We ran GGA-PBEsol on Pb2SnCdSe4 in Pm (fixed Pb2SnZnSe4 cell) (remark: without LO-TO splitting) and found that its ω_max(Γ) is 191 1/cm.
When ZnMoF6 in R-3 is calculated with SevenNet-0 (machine-learned potential) (remark: without LO-TO splitting), the ω_max(Γ) is 588 1/cm.
We ran r²SCAN on YRh2NiB in P4/mmm (remark: without LO-TO splitting) and found that its ω_max(Γ) is 522 1/cm.
We ran r²SCAN on KGaSnS4 in I-4 (-1.5% (001) biaxial strain) (remark: without LO-TO splitting) and found that its ω_max(Γ) is 371 1/cm.
When CdI2-type SiS2 in P-3m1 (-0.5% uniaxial strain along [11-20]) is calculated with r2SCAN+D3(BJ) (remark: without LO-TO splitting), the ω_max(Γ) is 581 1/cm. Experiment gives unstrained SiS2 (bulk chain structure of edge-sharing tetrahedra, Ibam) a highest zone-centre phonon of 630 cm⁻¹ (Raman).
When BaVF6 in R-3m is calculated with MACE-MPA-0 (machine-learned potential) (remark: without LO-TO splitting), the ω_max(Γ) is 583 1/cm.
We ran r²SCAN on B5N2P2Sb in R3m (remark: without LO-TO splitting) and found that its ω_max(Γ) is 1012 1/cm.
We ran GGA-PBEsol on Ti2Ta in Cmcm (remark: without LO-TO splitting) and found that its ω_max(Γ) is 251 1/cm.
We ran r²SCAN on FeAsSe in P21/c (remark: without LO-TO splitting) and found that its ω_max(Γ) is 347 1/cm.
When HfSn2S4Se2 in P-3m1 is calculated with rVV10 (remark: without LO-TO splitting), the ω_max(Γ) is 313 1/cm.
When ordered Hf0.5Zr0.5Pd in Pmmm is calculated with HISS (remark: without LO-TO splitting), the ω_max(Γ) is 167 1/cm.
We ran r²SCAN on La4PtIn3 in Pmm2 (remark: without LO-TO splitting) and found that its ω_max(Γ) is 146 1/cm.
We ran GFN1-xTB (tight binding) on SiGe4C in P3m1 (under 6 GPa) (remark: without LO-TO splitting) and found that its ω_max(Γ) is 561 1/cm.
We ran HSE on RbAu3Si in R3m (remark: without LO-TO splitting) and found that its ω_max(Γ) is 301 1/cm.
We ran CHGNet 0.3.0 (machine-learned potential) on CuInTe2 in I-42d (under +5.4% shear between [110] and [001]) (remark: without LO-TO splitting) and found that its ω_max(Γ) is 141 1/cm.
When ordered In0.75Al0.25As0.5Sb0.5 in Cmm2 (+1% uniaxial strain parallel to [010]) is calculated with GGA-PBEsol (remark: without LO-TO splitting), the ω_max(Γ) is 307 1/cm.
When SrPbF6 in R-3 (fixed BaPbF6 cell) is calculated with r²SCAN (remark: without LO-TO splitting), the ω_max(Γ) is 507 1/cm.
We ran GGA-PBEsol on Ni2PdSn in P63/mmc (remark: without LO-TO splitting) and found that its ω_max(Γ) is 256 1/cm.
We ran HSE on MgZrIrNi in F-43m (remark: without LO-TO splitting) and found that its ω_max(Γ) is 302 1/cm.
When LiAl2TaO6 in Pnnm is calculated with r²SCAN (remark: without LO-TO splitting), the ω_max(Γ) is 972 1/cm.
We ran rVV10 on ordered MoSe0.5Te1.5 in Pm (-3% uniaxial strain parallel to [100]) (remark: without LO-TO splitting) and found that its ω_max(Γ) is 293 1/cm.
When CaZn2AlSi in I-4m2 is calculated with SevenNet-0 (machine-learned potential) (remark: without LO-TO splitting), the ω_max(Γ) is 237 1/cm.
We ran HSE on TiNbAu in P4/nmm (+2.4% uniaxial strain along [100]) (remark: without LO-TO splitting) and found that its ω_max(Γ) is 247 1/cm.
When Hg4SeSPo2 in I-4 is calculated with optB88-vdW (remark: without LO-TO splitting), the ω_max(Γ) is 216 1/cm.